Within r²SCAN+rVV10, ditellurium iodide (P2_1/m) is found to have a magnetic moment of 0.00 μ_B/atom. Pt/Rh(111) (ε = −2%, T = 150 °C, p = 10000 Pa) was studied in RPBE (remark: counted from water less hydrogen), where its ΔE_O equals 2.13 eV. KAc4As2Te3 (R-3m) was studied in r2SCAN, where its formation energy per atom equals -1.79 eV atom⁻¹. Heusler Ni2ZrSn was studied in PBE, where its magnetic moment equals 0.00 μ_B/atom. Within r2SCAN, the (1 1 1) Nb3Sb4Te3 surface (Im-3m) is found to have an electron work function of 4.57 eV. Within r2SCAN, Pr2SiO4(CN2) (P-1) is found to have a formation energy per atom of -2.55 eV atom⁻¹. Measurements on CeNiGe (Pnma) find a volume of 18.83 Å³/atom (diffraction). CeNiGe (Pnma) was studied in r2SCAN, where its V/N equals 18.7 Å^3/atom. Within r2SCAN, the (1 1 0) B2 MgRh surface is found to have a γ_surf of 1.72 J/m^2. Within r²SCAN, against HSE06's band edges, interstitial hydrogen in HgAl2S4 (Fd-3m) is found to have an acceptor charge transition level referenced to the VBM of 2.37 eV. SiO2: α-quartz with 1 O and 1 P added, and 1 Si removed, in charge state +1, structure 44bf87 was studied in our DFT code (PBEsol), where its E − E_initial equals -2.30 eV. 10^17.33 cm⁻³ Li-doped ZnSe from growth at 1000 °C and anion share 0.98 was studied in our DFT code (r²SCAN), where its log₁₀ of the hole density in cm⁻³ equals 18.07, its base-10 logarithm of the compensating charge per cubic centimeter equals 15.04 and its dopant supersaturation equals -1.21 eV. Pa2Ni6Ir2P (Amm2) was studied in r2SCAN, where its magnetic moment equals 0.00 μ_B/atom. the (0001) WFeP2 surface (P6_3/mmc) was studied in learned potential, on a structure that it relaxed and DFT didn't, where its ΔE_ads of C* (MLFF energy, MLFF-optimised geometry) equals 2.03 eV, its ΔE_ads of O* (MLFF energy, MLFF-optimised geometry) equals -0.74 eV and its adsorption energy of C relative to that of O from a machine-learned potential (structures relaxed with the same potential) equals 2.77 eV. Experiment gives BaTeO3 (P21/m) an optical gap of 3.8 eV (from a Tauc plot for direct transitions, at an unstated temperature, by diffuse reflectance, on a powder). BaTeO3 (P21/m) was studied in HSE06, where its calculated band gap equals 3.85 eV. LaNi2ThN4 (I-42m) was studied in r2SCAN, where its V/N equals 13.0 Å^3/atom. Ba paired with P in Ga26In10N36 of 20 nm thickness was studied in VASP (PBE+U), where its energy level above the valence-band maximum (VBM) equals 1.406 eV and its energy barrier for electron capture equals 0.0899 eV.